Formation energy, by material and method

Sr2UO5 (P21/c). Calculations give -3.401 eV/atom with r²SCAN. Experiment gives -2635.6 kJ/mol, or -3.4145 eV/atom (formation enthalpy, 298 K).

Hg(SCN)2 (C2/m). Calculations give 0.285 eV/atom with r2SCAN+rVV10, 0.285 eV/atom with r²SCAN and 0.219 eV/atom with SevenNet-l3i5+D3(BJ) (machine-learned potential). Experiment gives 48 kcal/mol, or 0.297 eV/atom (formation enthalpy, thiocyanate, single crystal) and 200.8 kJ/mol, or 0.2973 eV/atom (formation enthalpy, 298.15 K).

LaPO4 (P21/c). Calculations give -3.023 eV/atom with PBE, -3.206 eV/atom with PBE0 and -3.119 eV/atom with PBEsol. Measurements give -1994 kJ/mol, or -3.445 eV/atom (formation enthalpy, powder, 298 K, oxide melt solution calorimetry) and -1912.5 kJ/mol, or -3.3036 eV/atom (formation enthalpy, monoclinic, 298 K).

tetragonal CsO2 (I4/mmm). Calculations give -0.85 eV/atom with PBE0, -0.942 eV/atom with r²SCAN and -0.841 eV/atom with HSE06. Measurements give -286.2 kJ/mol, or -0.9888 eV/atom (formation enthalpy, single crystal, 298 K), -289.5 kJ/mol, or -1 eV/atom (formation enthalpy, single crystal, 298 K), -295 kJ/mol, or -1.02 eV/atom (formation enthalpy, CaC2 type) and -286 kJ/mol, or -0.988 eV/atom (formation enthalpy, 298 K).